First-principles data

tetragonal VCu8 (I4/mmm) was studied in PET-OMat-S (machine-learned potential), where its wavenumber of the lowest-lying optical phonon at the Brillouin zone centre (negative if imaginary) equals 134.4 cm^-1. Within r²SCAN+D3(BJ)-ATM, hexagonal Zr5Al4 (P63/mcm) is found to have a density of states within about 0.4 eV of the Fermi energy of 0.772 states/eV per atom. Within PBEsol, tetragonal NaAlSi (P4/nmm) (remark: without LO-TO splitting) is found to have a highest-frequency Γ mode without LO–TO splitting of 400 cm^-1. triclinic Ag2AuI3Br2 (P-1) (at the lattice parameters of K2AuI3Br2) was studied in LC-ωPBE, where its calculated min. direct gap equals 4.709 eV. Within LDA, 2H-InAs (-0.8% (10-10) biaxial strain) is found to have a V/N of 27 A^3/atom. In the lab, unstrained InAs (F-43m) shows a volume of 27.79 Å³/atom (diffraction). tetragonal Zr2Ir (I4/mcm) was studied in PBEsol, where its ΔHf equals -0.7 eV/atom. Within optPBE-vdW, tetragonal Ta5WFe4 (P4/mmm) (at a pressure of 3 GPa) is found to have a density of states within about 0.2 eV of the Fermi energy of 0.795 states/eV per atom, a spin polarization near the Fermi level of 51.52 % and a largest local spin magnetic moment μ_spin of 1.126 μB. Within PBEsol, tetragonal AgCu2SbSe4 (I-42m) is found to have a wavenumber of the lowest-lying optical phonon at the Brillouin zone centre (negative if imaginary) of 33.17 cm^-1. Ce2Se2BrCl (P-4m2) (-2% uniaxial strain along [001]) was studied in PET-OMat-S (machine-learned potential), where its strain energy per atom equals 2.999 meV/atom and its axial stress under uniaxial loading (tensile positive) equals -1.830 GPa. trigonal TiVHf2S8 (P-3m1) was studied in LDA (remark: doubtful: it includes the strain energy of another functional's geometry), where its ΔHf equals -1.4 eV/atom. trigonal BaBi2O6 (P-31m) was studied in PBEsol, where its calculated min. direct gap equals 1.605 eV. When it is measured, the optical gap is 2.6 eV (diffuse reflectance). SrZnGe2O6 (R-3) was studied in PBEsol, where its wavenumber of the lowest-lying optical phonon at the Brillouin zone centre (negative if imaginary) equals 94.45 cm^-1, its ε∞ (isotropic average) equals 3.433, its long-wavelength refractive index n∞ averaged over polarisation directions equals 1.853 and its extraordinary minus ordinary refractive index equals -0.165. Within EAM (force field), orthorhombic NiAgCuAl (Pmmm) (+2% (001) biaxial strain) (remark: doubtful: it relaxed to a cell whose proportions differ from the given one's by over 8%) is found to have a V/N of 15 A^3/atom. Within HSE06, tetragonal La3Ni2C6 (I4/mmm) is found to have a density of states within about 0.4 eV of the Fermi energy of 0.474 states/eV per atom. Within optB88-vdW, cubic HfOS (P213) (-3% axial strain in the [001] direction) is found to have a calculated band gap Eg of 2.6 eV. monoclinic C10H8BrN3O2 (P21/m) (-2% (001) biaxial strain) was studied in r2SCAN (remark: doubtful), where its me* equals 7.84 m_e. orthorhombic YNi2B2 (Fddd) (+2% strain along [001], no Poisson relaxation) was studied in r2SCAN, where its mean nearest-neighbour distance equals 2.131 angstrom, its minimum first-shell coordination distance d_min of Y equals 2.850 angstrom and its first-shell Y bond distance (max.) equals 3.586 angstrom. Si2CGe (C2/m) was studied in PBEsol (remark: doubtful: a label or description may not fit the structure that was computed), where its ΔHf equals 1.0 eV/atom. Within PET-OMat-S+D3(BJ) (machine-learned potential), orthorhombic RuAl2 (Fddd) (+2.4% axial strain in the [010] direction) is found to have a V/N of 14 A^3/atom. Within PET-OMat-S (machine-learned potential), tetragonal K2LaReN4 (I-4) (remark: doubtful: it relaxed to a cell whose proportions differ from the given one's by over 8%) is found to have a V/N of 21 A^3/atom. Within LDA, CoNi4Ag3 (Cmmm) is found to have a V/N of 12 A^3/atom. Within r²SCAN+D3(BJ), cinnabar-type HgSe (at a pressure of 0.5 GPa) (remark: without LO-TO splitting) is found to have a highest-frequency Γ mode without LO–TO splitting of 220 cm^-1. Experiment gives HgSe (F-43m) at ambient pressure a highest zone-centre phonon of 132 cm⁻¹ (far-infrared reflectivity). Within WC, orthorhombic Cu2SiSe3 (Cmc21) is found to have a me* of 0.10 m_e. Within rev-vdW-DF2, InGa7Te3Se5 (P3m1) (-3% biaxial strain in the (0001) plane) is found to have a strain energy per atom of 15.43 meV/atom and a direction-averaged in-plane stress σip (positive for tension) of -3.066 GPa. Within LDA, CoB (Pnma) is found to have a V/N of 7 A^3/atom. When it is measured, the volume is 7.86 Å³/atom (diffraction). Within r²SCAN+D3(BJ), a 2D sheet of TiSn3Se8 (-0.75% in-plane uniaxial strain perpendicular to the shortest lattice vector) is found to have an electron affinity χ of 5.8 eV. Within LDA, orthorhombic Sc2PtCoGa4 (Amm2) is found to have a calculated band gap Eg of 0.0 eV. rhombohedral Na2LiWO3H3 (R3) was studied in PBEsol, where its ΔHf equals -1.2 eV/atom. Within PBEsol, WTiNb2O8 (Cm) is found to have a density of states within about 0.4 eV of the Fermi energy of 0.215 states/eV per atom. Within r2SCAN, monoclinic Cs2UO2Cl4 (C2/m) (+4.5% biaxial (010) strain at constant perpendicular cell length) is found to have a strain energy per atom of 10.74 meV/atom and a direction-averaged in-plane stress σip (positive for tension) of 1.112 GPa. Within r2SCAN, cubic NbCu7 (Fm-3m) (-1.6% (001) biaxial strain) is found to have a spin polarization near the Fermi level of 36.27 %. La2Sn2O7 pyrochlore (under +2.25% shear between [001] and [110]) was studied in PBE0, where its calculated band gap Eg equals 5.2 eV. In experiments on unstrained La2Sn2O7 (pyrochlore, Fd-3m), the band gap is 4.3 eV.